Simulation summary

LAK run on 2H-germanium, +2.4% equibiaxial strain in (0001) (remark: without LO-TO splitting) finished: ω_max(Γ) = 284 1/cm; vs experimental value: unstrained Ge (4-layer polytype, P63/mmc): highest zone-centre phonon 299 cm⁻¹ (powder, Raman)
PET-OMat-S (machine-learned potential) run on Ge5HfN8 (I-4) finished: E_form = -0.24 eV/atom
DFT (PBEsol) run on PtIrSi (F-43m) finished: DOS near E_F (about ±0.2 eV) = 0.290 states/eV per atom, ⟨v_F⟩ = 10.63 10⁵ m/s, Voigt–Reuss–Hill shear modulus = 97.97 GPa, aggregate Young's modulus Y (VRH) = 261.1 GPa, C11 = 484.8 GPa, C12 = 147.2 GPa
optB88-vdW run on hafnium disulphide (HfS2) (P-3m1), in the unit cell of HfSe2 (remark: without LO-TO splitting) finished: ω_max(Γ) = 298 1/cm; vs experimental value: unstrained HfS2 (1T, P-3m1): highest zone-centre phonon 340.2 cm⁻¹ (300 K, Raman scattering)
PET-OMat-S (machine-learned potential) run on In2GaN2Sb (Imm2) (remark: without LO-TO splitting) finished: ω_max(Γ) = 517 1/cm
AM05 run on VSiC2 (P3m1) finished: E_form = 0.03 eV/atom
DFT (PBEsol) run on Cd2SSe (R-3m) finished: min. optical phonon freq. at Γ (imag. as negative) = -54.62 1/cm
Vashishta (force field) run on SiO2 (C2/c), -1.5% biaxial strain in the (001) plane finished: atomic volume = 13.9 Å³/atom; vs experimental value: unstrained SiO2 (C2/c): volume 17.22 Å³/atom (diffraction)